With LDA+U, we obtain for SrCaTiZrO6 in F-43m a calculated band gap of 2.61 eV.
Calculations on ReSSe in P63mc with DFT-LDA yield a density of states within about 0.2 eV of the Fermi level of 0.698 states/eV per atom.
With DFT-LDA, we obtain for a sheet of InI3 an ionization potential of 6.35 eV.
With PBE0@PBE, we obtain for Na3LiI4 in P-43m a calculated smallest direct gap of 5.504 eV.
Calculations on a sheet of Bi4S3Te3 with DFT (PBE) (remark: doubtful) yield an ionization potential of 5.33 eV.
Calculations on CoCu in Pmm2 with DFT (PBEsol) yield a lattice constant a of 2.465 Å, a lattice constant b of 3.543 Å, a lattice constant c of 7.453 Å, a density of 9.373 g/cm³ and a mean distance to the nearest neighbour of 2.444 Å.
With HSE06@PBE, we obtain for BaSr2P2O8 in R-3m (biaxially strained by +3% in the (0001) plane) a calculated band gap of 6.74 eV.
With SevenNet-l3i5 (machine-learned potential), we obtain for Cu2ScGaO4 in P-3m1 a bulk modulus of 145 GPa.
Calculations on ordered Sc0.5Ga0.5N in R-3m with TPSS yield a mean electron mass of 0.49 electron masses.
Calculations on Y3In5N8 in Cmm2 (biaxially strained by +1.2% in the (001) plane) with rVV10 (remark: doubtful) yield a hole mass (harmonic mean over directions) of 0.537 m_e.
With SCAN, we obtain for a sheet of Pt3TeSSe4 (-0.8% uniaxial strain along a shortest lattice vector) (remark: doubtful) an electron affinity of 4.57 eV.
With mBJ, we obtain for ZnSnO3 in R-3 (on the lattice of ZnGeO3) a calculated smallest direct gap of 3.583 eV. Experiment gives unstrained ZnSnO3 (R-3) a band gap of 3.7 eV (powder, optical absorption).
With SevenNet-l3i5 (machine-learned potential), we obtain for δ-tungsten mononitride a lowest optical phonon at the zone centre (negative if imaginary) of 216.5 cm⁻¹.
With HSE06 hybrid DFT, we obtain for ordered W0.5Mo0.5Te2 in P-6m2 (P = 2 GPa) a calculated band gap of 0.95 eV.
Calculations on InGaAsSb in P3m1 (on the lattice of InGaPSb) with DFT (PBE) yield a calculated band gap of 0.00 eV.
With DFT (PBEsol), we obtain for Ga3P2As in P3m1 (shear strain of +3% between the [11-20] and [0001] directions) a mean electron mass of 0.18 electron masses.
Calculations on Al2Nb in Fddd with DFT (PBEsol) yield a density of 4.836 g/cm³, a mean distance to the nearest neighbour of 2.732 Å, a lattice constant a of 5.505 Å, a lattice constant b of 9.280 Å, a lattice constant c of 15.80 Å and a mean distance from the Al site to its 13 nearest neighbours of 3.006 Å.
Calculations on W2TiRuO8 in Pm (+1.5% biaxial strain in the (001) plane) with DFT (PBE) yield a longest distance from W to its first shell of neighbours of 2.086 Å and a strain normal to the (001) plane of -1.750 %.
With PET-OMat-S (machine-learned potential), we obtain for Ga3Al3N3As2P in P31m (-2.4% biaxial strain in the (0001) plane) an energy relative to the unstrained cell of 9.775 meV/atom and a mean in-plane stress, positive in tension of -3.938 GPa.
Calculations on Pt2Ge in P63/mmc (P = 5 GPa) with DFT (PBEsol) yield a lattice constant a of 4.203 Å, a lattice constant c of 5.846 Å, a density of 17.19 g/cm³, a mean distance to the nearest neighbour of 2.562 Å, a shortest distance from Ge to its first shell of neighbours of 2.426 Å and a longest distance from Ge to its first shell of neighbours of 2.426 Å.
Calculations on Cs2AuGaI6 in P4/mmm with DFT (PBE) yield an energy of formation of -0.89 eV per atom.
Calculations on LaH2F in P6/mmm (under uniaxial strain of -1% in the [11-20] direction) with DFT (PBEsol) yield a volume of 17.0 Å³ per atom.
Calculations on MgAl2ZrO6 in R32 with DFT (PBE) yield a hole mass (harmonic mean over directions) of 0.866 m_e.
Calculations on MoTi3Nb2N6 in P4/mmm with PET-OMat-S (machine-learned potential) (remark: without LO-TO splitting) yield a top optical phonon of 592 cm⁻¹.
With r2SCAN meta-GGA, we obtain for YGaN2 in R-3m an energy of formation of -0.95 eV per atom.
With DFT (PBEsol), we obtain for In3GaSbBi3 in Pmm2 (under uniaxial strain of +0.5% in the [100] direction) a lattice constant a of 4.840 Å, a lattice constant b of 4.816 Å, a lattice constant c of 9.562 Å, a density of 8.664 g/cm³, a mean distance to the nearest neighbour of 3.055 Å and a shortest distance from Bi to its first shell of neighbours of 3.054 Å.
Calculations on TaWC2 in C2/m with LAK (remark: doubtful: it includes the strain energy of another functional's geometry) yield an energy of formation of -0.15 eV per atom.
Calculations on Ni2Al5 in R-3m with EAM (force field) yield a volume of 13.8 Å³ per atom.
Calculations on Ru2FeSi in Fm-3m with r2SCAN meta-GGA yield an energy of formation of -0.45 eV per atom.
Calculations on Ga4P2AsSb in P-42m with SevenNet-0 (machine-learned potential) (remark: without LO-TO splitting) yield a top optical phonon of 309 cm⁻¹.
Calculations on molybdenum diarsenide in I4/mmm with rev-vdW-DF2 yield a volume of 16.6 Å³ per atom. Experiment gives MoAs2 (C2) a volume of 16.77 Å³/atom (diffraction).
Calculations on CuGaSTe in R3m ([0001] axis strained by +2%, remaining dimensions unchanged) with PET-MAD-S 1.6 (machine-learned potential) (remark: without LO-TO splitting) yield a top optical phonon of 370 cm⁻¹.